First-principles data

kawazulite (Bi2Te2Se), calculated at 300 K / r2SCAN+rVV10 / κL,a: 2.5 W/(m K) / lattice contribution to the b-axis thermal conductivity: 2.5 W/(m K) / κph ∥ c: 0.73 W/(m K) [expt.: thermal conductivity = 1.26 W/(m K) (in the basal plane, 300 K, less the electrons' part, lattice part), thermal conductivity = 1.56 W/(m K)]
monoclinic HfTe2S6 (C2/m) / r2SCAN and r2SCAN+rVV10 (remark: has imaginary modes) / electronic part of the relative permittivity (εel): 11.5 / refractive index: 3.40 / double refraction: 1.600 / reflectivity below the band gap: 0.297 / αel: 40.7 Å³ per formula unit / maximum polar LO phonon wavenumber: 317 cm-1
NaGaGe2O6 (C2/c) / r2SCAN / rms displacement of Ge along the a axis at 298 K: 0.063 Å / rms vibrational amplitude of Ge in the b direction at 298 K: 0.070 Å / rms thermal displacement of Ge atoms parallel to c at 298 K: 0.067 Å / rms displacement of O along the a axis at 298 K: 0.082 Å / rms vibrational amplitude of O in the b direction at 298 K: 0.094 Å / rms thermal displacement of O atoms parallel to c at 298 K: 0.089 Å
BaLaCuO4 (I4mm), at 300 K / r2SCAN / κL,a: 3.5 W/(m K) / lattice contribution to the b-axis thermal conductivity: 3.5 W/(m K) / κph ∥ c: 2.8 W/(m K)